DFT results

| Formula | Space group | System | expt. | Functional | Remark | Result |
|---|---|---|---|---|---|---|
| Cu7Ag (111) surface | #225 | terminated by 4 Cu over Cu3Ag | - | DFT (r2SCAN) | - | vacuum work function 4.80 eV |
| Sr2IrO5 (001) surface | #62 | terminated by SrO over 2 O, from the bulk band edges | - | hybrid DFT (HSE06) | - | CBM depth below vacuum 2.71 eV |
| MgZnSe2 | Pna21 | Se vacancy, site 4a at 0.09 0.13 0.38 | - | r2SCAN+rVV10 with HSE06 band edges | - | charge-state transition level (2+/0) referenced to the VBM 1.63 eV; charge-state transition level (2+/0) under the CBM 1.50 eV; charge-state transition level (0/1−) referenced to the VBM 2.95 eV; charge-state transition level (0/1−) under the CBM 0.18 eV; charge-state transition level (1−/2−) referenced to the VBM 3.04 eV; charge-state transition level (1−/2−) under the CBM 0.08 eV |
| PNF2 | #36 | N vacancy (V_N) | - | r2SCAN+rVV10 with HSE06 band edges | - | charge-state transition level (1+/0) referenced to the VBM 3.21 eV; charge-state transition level (1+/0) under the CBM 4.45 eV; charge-state transition level (0/1−) referenced to the VBM 3.88 eV; charge-state transition level (0/1−) under the CBM 3.78 eV |
| TlAlSiO4 | #62 | interstitial O (O_i) | - | hybrid DFT (HSE06) | further charges may be stable | charge-state transition level (2+/0) referenced to the VBM 1.01 eV; charge-state transition level (2+/0) under the CBM 3.81 eV; charge-state transition level (0/2−) referenced to the VBM 2.65 eV; charge-state transition level (0/2−) under the CBM 2.17 eV |
| MgCdTe2 | #160 | antisite Te on the Cd sublattice (Te_Cd), in the growth that favours it most | - | r2SCAN+rVV10 with HSE06 band edges | further charges may be stable | formation energy in the +2 charge state with the Fermi level at the valence band maximum 0.84 eV; formation energy in the +1 charge state with the Fermi level at the valence band maximum 1.09 eV; formation energy in the 0 charge state with the Fermi level at the valence band maximum 1.73 eV; formation energy in the -1 charge state with the Fermi level at the valence band maximum 3.30 eV; formation energy in the -2 charge state with the Fermi level at the valence band maximum 4.79 eV |
| MgCuP | Pnma | Mg on Cu's site, in the growth that favours it most | - | r2SCAN with HSE06 band edges | further charges may be stable | formation energy in the +1 charge state with the Fermi level at the valence band maximum 0.88 eV; formation energy in the 0 charge state with the Fermi level at the valence band maximum 1.36 eV |
| Zn2Sn2SbP3 (001) surface | #5 | terminated by a half-occupied layer of Sb over Zn, from the bulk band edges | - | r2SCAN+rVV10 | - | valence band maximum below the vacuum level 4.50 eV |
| Ca3PN | #221 | N vacancy (V_N), in the growth that favours it most | - | r2SCAN with HSE06 band edges | further charges may be stable; The perfect crystal gains by a distortion that a defect or a carrier set off in another calculation, so it is probably unstable at 0 K, and these numbers are for the undistorted form | defect formation energy at mid-gap 0.46 eV |
| BaSr3Pd | #107 | - | - | r2SCAN+rVV10 | - | exfoliation energy 60.1 meV/Å^2; exfoliation energy E_exf 449 meV atom⁻¹; vacuum potential jump across the isolated layer 0.18 eV; geometric thickness of one layer (without vdW radii) 6.07 Å; relaxation strain of the exfoliated layer -3.2 % |
| AgMg2InSe4 | #121 | Li dopant on a Mg site (Li_Mg) | - | r2SCAN+rVV10 with HSE06 band edges | further charges may be stable | number of unpaired electrons per defect of charge 0 1; number of unpaired electrons per defect of charge -1 0.00 |
| Li4TaNb3O12 | #146 | N dopant on an O site (N_O), site 9b at 0.01 0.38 0.97 | - | r2SCAN with HSE06 band edges | - | free-to-bound emission linewidth at 300 K (electron capture in charge state 0) 0.72 eV |
| corundum (aluminum(III) oxide) | - | complex of interstitial O and a Cl dopant on an O site (O_i–Cl_O) | - | hybrid DFT (HSE06) | Cl_O–O_i(+5) can rearrange into a lower defect; Cl_O–O_i(+5) has rearranged away from the named sites; Cl_O–O_i(+5) may not be converged | total magnetization for charge state q = +5 0 μB |
| melilite-type dibarium magnesium disilicate | - | Al dopant on a Mg site (Al_Mg), in the growth that favours it most | - | r2SCAN with HSE06 band edges | - | formation energy in the +1 charge state with the Fermi level at the valence band maximum -4.22 eV; formation energy in the 0 charge state with the Fermi level at the valence band maximum 1.63 eV; formation energy in the -1 charge state with the Fermi level at the valence band maximum 7.61 eV |
| Ru2SeS3 (001) surface | #4 | terminated by SeS over 2 Ru, from the bulk band edges | - | hybrid DFT (HSE06) | - | valence band maximum below the vacuum level 5.80 eV |
| Be4Te3Se | #115 | Se vacancy (V_Se) | - | r2SCAN with HSE06 band edges | - | number of unpaired electrons per defect of charge +2 0.00; number of unpaired electrons per defect of charge +1 1; number of unpaired electrons per defect of charge 0 0.00; number of unpaired electrons per defect of charge -2 0.00 |
| ErFe4Al8 | I4/mmm | (110) surface, ending in half a plane of Fe over 2 Al | - | DFT (r2SCAN) | - | vacuum work function 4.23 eV |
| BaSnSi3O9 | #188 | N dopant on an O site (N_O), site 6k at 0.42 0.28 0.25 | - | hybrid DFT (HSE06) | further charges may be stable | charge-state transition level (0/1−) referenced to the VBM 2.60 eV; charge-state transition level (0/1−) under the CBM 3.19 eV |
| SrCu2GeS4 | #154 | Li dopant on a Sr site (Li_Sr), in the growth that favours it most | - | r2SCAN with HSE06 band edges | - | defect formation energy at mid-gap 0.66 eV |
| alpha-aluminium trifluoride | - | F vacancy (V_F) | - | DD-RSH-CAM | - | spectral width of the emission at T = 300 K (h⁺ capture, initial q = 0) 1.11 eV |
| CeAu4Si2 | Cmmm | (001) surface, ending in Au2Si2 over CeAu2 | - | DFT (r2SCAN) | - | vacuum work function 5.02 eV |
| BaPr2Sc2O7 | #136 | N dopant on an O site (N_O), site 8j at 0.31 0.31 0.29 | - | r2SCAN with HSE06 band edges | further charges may be stable; 4f levels left out | charge-state transition level (3+/2+) referenced to the VBM 1.06 eV; charge-state transition level (3+/2+) under the CBM 4.12 eV; charge-state transition level (2+/1+) referenced to the VBM 1.41 eV; charge-state transition level (2+/1+) under the CBM 3.77 eV; charge-state transition level (1+/0) referenced to the VBM 1.48 eV; charge-state transition level (1+/0) under the CBM 3.70 eV |
| Sb2S3 (diantimony trisulfide) | #11 | - | Sb2S3 (Pnma): cohesive energy = 3.12 eV per atom (heats of formation), formation enthalpy = -157.7 kJ/mol (298 K); Sb2S3 (stibnite, Pnma): density = 4.63 g/cm³ (calculated from X-ray cell) | r2SCAN+rVV10 | - | convex hull distance ΔE_hull 56 meV atom⁻¹; energy of cohesion 3.23 eV/atom; mass density 4.48 g/cc; spin-orbit-corrected formation energy per atom -0.253 eV/atom |
| HgGa4P4Se | R3m | F on Se's site | - | r2SCAN with HSE06 band edges | - | charge-state transition level (1+/1−) referenced to the VBM 0.62 eV; charge-state transition level (1+/1−) under the CBM 1.01 eV |
| NiVTe4 | #10 | - | - | r2SCAN+rVV10 | - | V spin moment magnitude (with SOC) 1.82 μB |
| α-tin(II) oxide | - | - | volume = 18.13 Å³/atom (296 K, diffraction) | r2SCAN+rVV10 | - | atomic volume 17.2 Å³ per atom |
| Ga4TiO8 | C2/m | Ga on Ti's site, in the growth that favours it most | - | r2SCAN with HSE06 band edges | - | defect formation energy at mid-gap 0.73 eV |
| HfxTi1−xN (x = 0.233) | #225 | disordered solid solution | - | DFT (r2SCAN) | - | enthalpy of formation -1.91 eV/atom |
| SrIr2P2 (0001) surface | #154 | terminated by P over SrIr | - | DFT (r2SCAN) | - | vacuum work function 3.58 eV |
| B1 magnesium monoxide | - | complex of the O vacancy and a Ti dopant on a Mg site (V_O–Ti_Mg) | - | DFT (r2SCAN) | Ti_Mg–v_O(+4) may not be converged | charge-state transition level (4+/3+) referenced to the VBM 0.75 eV |
| CaNb2O3(PO4)2 | #15 | - | - | DFT (r2SCAN) | - | atomic volume 13.2 Å³ per atom |
| GdAl (110) surface | #63 | terminated by Gd over Al | - | DFT (r2SCAN) | - | Gd surface-atom displacement along the outward normal, referenced to the slab center -0.27 Å |